First-principles data

AgNiF<sub>4</sub> [P2<sub>1</sub>/c], spins parallel
functional: hybrid DFT (HSE06)
computed band gap: 0.0 eV

LaRhPdSbAs [P4/nmm], -4.5% biaxial strain in the (001) plane, other dimensions held
functional: DFT-PBEsol
energy relative to the unstrained cell: 83.05 meV/atom
mean in-plane stress, positive in tension: -15.89 GPa

NaInAsH [P63mc]
functional: hybrid DFT (HSE06)
computed band gap: 1.7 eV

Fe<sub>2</sub>Co<sub>3</sub>Al [P-3m1]
functional: MACE-MPA-0 (machine-learned potential)
energy of formation: -0.2 eV/atom

InB<sub>2</sub>N<sub>2</sub>Sb [P3m1]
functional: hybrid DFT (HSE06)
density of states within about 0.2 eV of the Fermi level: 0.120 states/eV per atom

Eu<sub>4</sub>PdCuZn<sub>2</sub> [P-6m2]
functional: rVV10
volume: 29 Å³/atom

HfPb [Cmcm]
functional: PET-OMat-S (machine-learned potential)
energy of formation: 0.1 eV/atom

MgZnO2 [R-3m]
functional: DFT (r2SCAN)
computed band gap: 3.4 eV
measured: MgZnO2 (alloy, P63mc): band gap 4.5 eV (film)

K2PbSnGeTe4 [Cm]
functional: hybrid DFT (HSE06)
computed band gap: 1.2 eV

Y<sub>2</sub>Fe<sub>3</sub>CoGe<sub>4</sub> [C222]
functional: DFT-PBEsol
volume: 15 Å³/atom

Se<sub>7</sub>O<sub>6</sub>F<sub>30</sub> [R-3]
functional: MVS
mean electron mass: 1.96 m_e

CoPt2 [I41/amd], spins ferromagnetic
functional: DFT (r2SCAN)
lattice constant a: 3.833 Å
lattice constant c: 23.09 Å
density: 17.58 g/cm³
mean distance to the nearest neighbour: 2.668 Å

Cd<sub>2</sub>Mg<sub>5</sub>S<sub>4</sub>Se<sub>3</sub> [R3m]
functional: PET-MAD-S 1.6+D3(BJ) (machine-learned potential)
volume: 25 Å³/atom

Hf<sub>2</sub>MnS<sub>4</sub> [C2/m]
functional: SevenNet-l3i5 (machine-learned potential)
shear modulus (Hill average): 39.71 GPa
Young's modulus (Hill average): 102.7 GPa
Poisson's ratio (Hill average): 0.294
longitudinal speed of sound in a polycrystal: 4.457 km/s
transverse speed of sound in a polycrystal: 2.408 km/s
elastic Debye temperature: 301.4 K

TaW<sub>2</sub>Ag [Fm-3m]
functional: OFR2
volume: 16 Å³/atom

Mg<sub>2</sub>Cu<sub>2</sub>Si<sub>3</sub> [C2/m]
functional: PET-OMat-S (machine-learned potential)
remark: without LO-TO splitting
top optical phonon: 332 cm-1